Simulation summary

| crystal | symmetry | system | theory | remark | result | experimental value |
|---|---|---|---|---|---|---|
| 3R-silver aluminium oxide | - | - | r2SCAN | - | lattice parameter a 2.880 Å; lattice parameter c 18.39 Å; density ρ 6.293 g/cm³; mean nearest-neighbour distance 1.966 Å; smallest first-neighbour distance of aluminum 1.917 Å; distance from Al to its farthest first-shell neighbor 1.917 Å | a = 2.89, c = 18.27 Å (3-layer polytype, powder) |
| AgFe$_{2}$IO$_{6}$ | R3 | - | HISS | - | magnetic moment 0.00 μ_B/atom | - |
| Hg$_{4}$MgS$_{5}$ | R$\bar{3}$m | - | HISS | - | atomic volume 20.1 Å^3/atom | - |
| PdAl$_{6}$Ge$_{2}$ | P$\bar{6}$2m | - | OFR2 | - | calculated E$_{g}$ 0.00 eV | - |
| MgHgTe$_{2}$ | P$\bar{4}$m2 | +0.5% biaxial strain parallel to (001) | BLYP | - | E$_{strain}$ 0.159 meV atom⁻¹; average in-plane stress (σ$_{xx}$ + σ$_{yy}$)/2 (tensile > 0) 0.138 GPa | - |
| Al3InP2As2 | Pmm2 | - | PBEsol | - | B$_{0}$ 75 GPa | - |
| WPtAg | P4/nmm | +2.4% biaxial strain parallel to (001) | optB88-vdW | - | near-Fermi-level density of states (DOS, window half-width ≈ 0.2 eV) 0.423 states/eV per atom; E$_{strain}$ 18.52 meV atom⁻¹; average in-plane stress (σ$_{xx}$ + σ$_{yy}$)/2 (tensile > 0) 7.125 GPa | - |
| hcp elemental cadmium | - | uniaxial strain ε = -2.25% along [11$\bar{2}$0] | MACE-MPA-0 (machine-learned potential) | without LO-TO splitting | maximum zone-center phonon frequency (no LO-TO splitting) 85 cm⁻¹ | - |
| Pb$_{3}$Zn$_{2}$S$_{2}$Te$_{3}$ | Cm | - | PBEsol | - | B$_{0}$ 25 GPa | - |
| wurtzite-stannite MgCu$_{2}$SiSe$_{4}$ | - | uniaxial strain ε = +2.4% along [010] | PBEsol | doubtful | average ε$_{∞}$ 8.441; n$_{∞}$ (orientational average) 2.905 | - |
| Ta$_{5}$V | Cmmm | +0.75% biaxial strain parallel to (010) | WC | - | calculated E$_{g}$ 0.00 eV | - |
| wolframite nickel tungsten oxide | - | +1.5% biaxial strain parallel to (010) | MACE-MPA-0 (machine-learned potential) | not the ground state | atomic volume 11.5 Å^3/atom | unstrained NiWO4 (P2/c): volume = 10.65 Å³/atom (diffraction) |